r²SCAN predicts that Ni3Rh2Pt4Ag2 (R-3m) has a bulk modulus B of 201 GPa.
r2SCAN+rVV10 gives LiInSe2 (No. 141) a bulk modulus B of 47 GPa.
r²SCAN gives PrRhS3 (No. 62) a bulk modulus B of 103 GPa.
r²SCAN gives Ca4Lu2O7 (No. 166) a bulk modulus B of 130 GPa.
r2SCAN+rVV10 gives CsNiIr2Te6 (No. 162) a bulk modulus B of 26 GPa.
r²SCAN predicts that Ni7Cu6AlGe2 (Pmmm) has a bulk modulus B of 186 GPa.
r²SCAN gives AcN2 (No. 15) a bulk modulus B of 102 GPa.
r2SCAN+U+rVV10 gives Cr(HF2)3 (No. 148) a bulk modulus B of 18 GPa.
r²SCAN gives Fe3RhPtGa (Imm2) a bulk modulus B of 199 GPa.
r²SCAN predicts that Fe2Rh3Zn (P-3m1) has a bulk modulus B of 214 GPa.
r2SCAN+rVV10 predicts that Mg2ZnWN4 (Pmn21) has a bulk modulus B of 143 GPa.
r2SCAN+rVV10 gives Ba7Bi3O2 (I4/mmm) a bulk modulus B of 38 GPa.
r²SCAN predicts that Fe5Al8 (I4/m) has a bulk modulus B of 124 GPa.
r²SCAN predicts that LiCu6O8 (Pc) has a bulk modulus B of 77 GPa.
r²SCAN gives LuMg2Ni (Cmcm) a bulk modulus B of 56 GPa.
r2SCAN+U gives Hg2Ni3O8 (No. 12) a bulk modulus B of 154 GPa.
r²SCAN gives Li2BeO2 (No. 122) a bulk modulus B of 109 GPa.
r²SCAN predicts that BeSiN2 (No. 29) has a bulk modulus B of 237 GPa.
r²SCAN predicts that Pd5HgP (P4/mmm) has a bulk modulus B of 164 GPa.
r²SCAN gives Sc6FePd2 (No. 189) a bulk modulus B of 81 GPa.
r²SCAN predicts that LaNiAsO (P4/nmm) has a bulk modulus B of 95 GPa.
r²SCAN gives LiBaTeF (P4/nmm) a bulk modulus B of 38 GPa.
r²SCAN predicts that Mo2NiPt3 (Pmmn) has a bulk modulus B of 283 GPa.
r²SCAN predicts that Sr6YAl(BO3)6 (No. 148) has a bulk modulus B of 93 GPa.
r²SCAN gives Sc2TaC2Br (No. 194) a bulk modulus B of 135 GPa.
r²SCAN gives spinel MgMn2O4 (No. 141) a bulk modulus B of 144 GPa. Measurements on MgMn2O4 (tetragonal spinel, I41/amd) find a bulk modulus of 156 GPa (high-pressure synchrotron powder XRD).
r2SCAN+U gives beta-Cu3Fe4V6O24 a bulk modulus B of 96 GPa.
r²SCAN predicts that Pt3Al2Si4 (No. 164) has a bulk modulus B of 163 GPa.
LDA predicts that In3N (Imm2) has a bulk modulus B of 52 GPa.
r²SCAN gives RuN2 (Pnnm) a bulk modulus B of 311 GPa. As measured, RuN2 (Pnnm) has a bulk modulus of 330 GPa (equation of state).
r²SCAN gives LaMn2SiN (No. 63) a bulk modulus B of 96 GPa.
r²SCAN predicts that V2TcFe (No. 225) has a bulk modulus B of 177 GPa.